Simulation summary

formula, symmetry, case, experiment, functional, remark, result
USSe, Pnma, "+1.5% [100] uniaxial strain, lateral dimensions fixed", unstrained USSe (Pnma): saturation moment per atom 0.5 μB (magnetisation), MVS, "doubtful: the cells may be in different spin or electronic states, so their differences needn't come from the stated change", magnetic moment 0.7 μB per atom
MgHg2Te3, Cc, -, -, DFT-HSE06, -, electron effective mass 0.08 electron masses